{"compound": "TaNbW3", "space_group": "I4mm, tetragonal", "method": "PBEsol", "DOS within ~0.2 eV of E_F [states/eV per atom]": 0.508}
{"compound": "Sn", "system": "(111)-oriented slab, roughly 8 Å in thickness, outermost Sn sites occupied by Ge", "method": "LDA", "DOS within ~0.2 eV of E_F [states/eV per atom]": 0.366}
{"compound": "hexagonal MoP", "system": "(11-20)-oriented surface, 11.2 Å thin film", "method": "PBE", "DOS within ~0.2 eV of E_F [states/eV per atom]": 0.723}
{"compound": "rock-salt TaC", "space_group": "Fm-3m", "system": "(001) surface, 6.7 Å film", "method": "r²SCAN", "DOS within ~0.2 eV of E_F [states/eV per atom]": 0.305}
{"compound": "PdPtSTe", "space_group": "R3m, rhombohedral", "system": "two-dimensional structure, 1 ML", "method": "r2SCAN+D3(BJ)", "DOS within ~0.2 eV of E_F [states/eV per atom]": 0.593}
{"compound": "Zr2Rh", "space_group": "I4/mcm, tetragonal", "method": "PBEsol", "DOS within ~0.2 eV of E_F [states/eV per atom]": 1.363}
{"compound": "NaTl", "space_group": "Pm-3m, cubic", "system": "(110)-oriented surface, 10.9 Å thin film", "method": "PBE+D3(BJ)", "DOS within ~0.2 eV of E_F [states/eV per atom]": 0.552}
{"compound": "TiW2", "space_group": "P-3m1", "system": "(0001) surface, 11.0 Å film", "method": "PBEsol", "DOS within ~0.2 eV of E_F [states/eV per atom]": 1.141}
{"compound": "LiFeSSe", "space_group": "P3m1, trigonal", "system": "(11-20)-oriented surface, 5.3 Å thin film", "method": "LDA", "remark": "doubtful", "DOS within ~0.2 eV of E_F [states/eV per atom]": 1.277}
{"compound": "TaNb2N3", "space_group": "P-62m, hexagonal", "system": "(10-10)-oriented surface, 4.5 Å thin film", "method": "r2SCAN+rVV10", "DOS within ~0.2 eV of E_F [states/eV per atom]": 0.661}
{"compound": "LaGa2", "system": "(11-20)-oriented slab, roughly 8 Å in thickness, outermost Ga sites occupied by Si", "method": "PBEsol", "remark": "doubtful", "DOS within ~0.2 eV of E_F [states/eV per atom]": 0.513}
{"compound": "B2 FeRh", "space_group": "Pm-3m", "method": "PBEsol", "DOS within ~0.2 eV of E_F [states/eV per atom]": 1.017, "mean Fermi velocity ⟨v_F⟩ [10⁵ m/s]": 2.947, "electron spin polarization in an energy window around E_F [%]": -78.68, "largest atomic spin magnetic moment [Bohr magnetons]": 3.136, "expt.": "ordered moment 3 μB (CsCl structure, for Fe, neutron scattering)"}